At the r2SCAN meta-GGA level, C2PS3Sc6 (space group No. 12) shows a centroid of the occupied S 3p PDOS (EF = 0) of -4.69 eV.
At the r2SCAN meta-GGA level, Fe8Ir (space group No. 139) shows a D(EF) with spin-orbit interaction of 0.71 per eV per atom and an E_coh with spin-orbit coupling of 4.88 eV atom⁻¹.
According to r2SCAN meta-GGA, Ba2F6Mg (space group No. 14) has a b-axis hole effective mass of 6.5 mₑ and a hole band mass in a direction inclined at 7° to [001] of 36 mₑ.
At the r2SCAN meta-GGA level, F8GdNaPd2 (space group No. 97) shows a ΔE_hull of 27 meV/atom, a cohesive energy per atom of 4.35 eV atom⁻¹ and a D_calc of 5.60 g/cm^3.
At the r2SCAN+rVV10 level, ZrTe2 (space group P63mc) shows a ΔHf of -1.0 eV atom⁻¹. In the lab, ZrTe2 (P-3m1) shows a formation enthalpy of -294.1 kJ/mol (powder, 298.15 K, fluorine combustion calorimetry).
At the r2SCAN+rVV10 level, defect chalcopyrite magnesium gallium selenide shows an electric field gradient (EFG) Vzz at magnesium nuclei of 0.44 ×10²¹ V/m², an asymmetry parameter of the electric field gradient at Mg of 0.00, a size of the Mg NMR quadrupolar coupling CQ of 2.13 MHz, a highest-frequency Mg NQR line of 0.638 MHz, an electric field gradient (EFG) Vzz at selenium nuclei of -21.1 ×10²¹ V/m² and an asymmetry parameter of the electric field gradient at Se of 0.76.
At the r2SCAN+U level, B2MoO6Sr (space group No. 148) shows an opposite-spin valence band edge below the VBM of 1.36 eV and a width of the fully spin-polarized energy window above the CBM of 1.22 eV.
According to r2SCAN+U, nickel(II) aluminate (space group No. 8) has a ΔHf of -2.8 eV atom⁻¹. Experiment gives NiAl2O4 (Fd-3m) a formation enthalpy of -1921 kJ/mol (298 K, Kubaschewski's thermochemical tables).
According to r2SCAN meta-GGA, Mn2Pd4InSb (space group R-3m) has a calculated bandgap energy of 0.0 eV.
At the r2SCAN meta-GGA level, Ca3LaRh2 (space group No. 12) shows a C_abs/V of a small sphere in water (400–700 nm) of 21 μm²/μm³ and a C_abs/V of a small sphere in water (700–1350 nm) of 6.7 μm²/μm³.
According to r2SCAN meta-GGA, kotulskite (palladium monotelluride) has a N(EF) of 0.53 per eV per atom.
According to r2SCAN meta-GGA, AlHfNi6 (space group No. 123) has an unscreened free-electron (Drude) plasma energy of 2.97 eV, a minimum unscreened ħω_p over polarizations of 2.72 eV, a lowest plasmon frequency of 12.72 eV, a −ε1/ε2 at 633 nm of 0.20, a solar absorptance at zero transmittance of 39 % and a daylight transmission at 10 nm thickness of 17 %.